DFT results

formula, space group, case, functional, remark, result, measured
TaHf5CN5, P3m1, "neutral N vacancy (site 1 of 5), 36-atom cell, from the pure elements", r2SCAN meta-GGA, doubtful, ΔEf 1.99 eV, -
orthorhombic BiCuS₂ (100) surface, Pnma, 15.4 Å thin film, r2SCAN meta-GGA, -, electron affinity 4.17 eV, -
trigonal ordered GaTe₀.₅Se₀.₅, P3̄m1, "freestanding sheet, 2L", HSE06@PBE, -, electron affinity 3.64 eV, -
monoclinic Y₂CaTe₂Se₂, P2/m, -, vdW-DF-cx, -, mean atomic volume 30.7 Å³ per atom, -
triclinic ordered ZnS₀.₆Te₀.₂Se₀.₂, P1, -, PET-OMat-S+D3(BJ) (machine-learned potential), -, "energy of mixing ΔE_mix (reference states: Zn₅S₃Se₂ and Zn₅S₃Te₂, both in space group C2) 3.953 meV per atom", -
rhombohedral GeSe, R3m, "sheet, 2 layers", HSE06@PBE, -, theoretical smallest direct gap 2.138 eV, "GeSe (Pnma): smallest direct gap = 1.52 eV (nanostructure, 4 layers, diffuse reflectance)"
rhombohedral RbO₃Br, R3m, -, r2SCAN+D3(BJ)-ATM, -, ΔEf -0.77 eV/atom, formation enthalpy = -367.3 kJ/mol
trigonal ordered Cd₀.₅Hg₀.₅S₀.₅Te₀.₅ (112̄0) surface, P3m1, 4.5 Å thin film, r2SCAN+D4, -, ionisation energy 5.84 eV, -